First-principles data

Compound & Symmetry & System & Functional & Remark & Result & experiment \\
\hline
NiAs-type MnSe & P63/mmc & +3% biaxial strain in the (0001) plane & HSE06 & - & calculated lowest direct band-gap energy E_dir 2.424 eV; largest on-site spin moment 4.425 μB & MnSe (F-43m): band gap = 3.4 eV (film) \\
In4 O4 S1 Se1 & P6̄m2, hexagonal & - & AM05 & - & enthalpy of formation -1.20 eV atom⁻¹ & - \\
Se1 Zr3 & P6₃22, hexagonal & - & PBEsol & - & average volume per atom 23.0 Å^3/atom & - \\
cubic LaAlO₃ & - & +1% biaxial strain parallel to (001), zero out-of-plane strain & PBE+D3(BJ) & doubtful & direction-averaged hole mass m_h (harmonic mean) 0.917 mₑ & - \\
cotunnite-type CaH₂ & Pnma, orthorhombic & -2.4% biaxial strain parallel to (010) & r2SCAN & doubtful & direction-averaged hole mass m_h (harmonic mean) 2.119 mₑ & - \\
Nb1 Si2 Ta2 Zr1 & Amm2, orthorhombic & under 6 GPa & LDA & - & electronic DOS in a window of about ±0.2 eV centered on the Fermi energy 0.664 states/eV per atom & - \\
Al2 C1 S1 & R3m, rhombohedral & -1.2% biaxial strain parallel to (0001) & PBE & - & a-axis lattice constant 3.415 Å; c-axis lattice parameter 18.33 Å; theoretical density 2.638 g/cm3; nearest-neighbor distance averaged over all atoms 2.035 Å; shortest S–neighbor distance in the first coordination shell 2.310 Å; longest center-to-vertex distance in the S coordination polyhedron 2.628 Å & - \\
ordered Si₀.₅Ge₀.₅ & P2₁/m, monoclinic & +2% biaxial strain parallel to (001), zero out-of-plane strain & HSE06 & - & calculated lowest direct band-gap energy E_dir 1.245 eV & - \\
ordered Cd₀.₂₅Mg₀.₅Zn₀.₂₅S₀.₇₅Se₀.₂₅ & Cm, monoclinic & +2.4% biaxial strain parallel to (001), zero out-of-plane strain & PBEsol & - & calculated lowest direct band-gap energy E_dir 1.784 eV & - \\
Pt1 Te2 & - & 2D sheet & PW91 & - & VBM depth below vacuum 4.82 eV & - \\
Ag1 Ba2 Sb1 & Fm3̄m, cubic & - & PBEsol & - & average volume per atom 34.6 Å^3/atom & - \\
SnSiO4 & C2 & -2% uniaxial strain along [100] & PBE & - & a-axis lattice constant 5.213 Å; unit-cell edge length b 9.482 Å; c-axis lattice parameter 8.977 Å; theoretical density 3.156 g/cm3; nearest-neighbor distance averaged over all atoms 1.709 Å; shortest Si–neighbor distance in the first coordination shell 1.622 Å & - \\